Simulation summary

With PBE+D3(BJ), we obtain for a sheet of Sn3SSe5 (remark: doubtful) a VBM depth below vacuum of 5.92 eV. Calculations on the (010) surface of BiSeI (Pnma) (4.2 Å film) with HSEsol yield a conduction band minimum below the vacuum level of 3.86 eV. Experiment gives BiSeI (Pnma) an electron affinity of 4.1 eV (film, UPS ionisation energy minus the measured optical gap). With PET-OMAD-S (machine-learned potential), we obtain for NbC (P6_3/mmc, hexagonal) a volume per atom of 10.9 Å3/atom. When NbC (Fm-3m) is measured, the volume is 11.16 Å³/atom (diffraction). With PBEsol+D3(BJ)-ATM, we obtain for a sheet of CdI2-type TiTe2 (1 layer) a formation energy per atom of -0.51 eV atom⁻¹. With PBE, we obtain for a (100) slab of ordered Sn0.5Ge0.5 (Fmmm, orthorhombic) (5.5 Å film) a vacuum work function of 4.01 eV. Calculations on a neutral Mo-on-W antisite in WMoSe4 (P-6m2) (24-atom cell) with PBE+D3(BJ) yield an average displacement of first-nearest-neighbor atoms away from the defect site of -0.003 angstrom and a maximum host-atom displacement Δr_max of 0.006 angstrom. Calculations on the (001) surface of CoSbS (P213) (11.5 Å film) with PBEsol yield a surface energy σ of 1.10 J m⁻². With PBE, we obtain for Zn substituting for Al in In2AlAsSb2 (Imm2) (under -4.5% of biaxial strain in the (001) plane ({001} on the underlying tetragonal axes), 1 in 5) a length of lattice vector a of 4.270 angstrom, a unit-cell parameter b of 4.308 angstrom, a c lattice constant of 19.91 angstrom, an average distance from the impurity site to the 4 nearest atoms of 2.578 angstrom and a volumetric strain based on volume per atom of -0.025 %.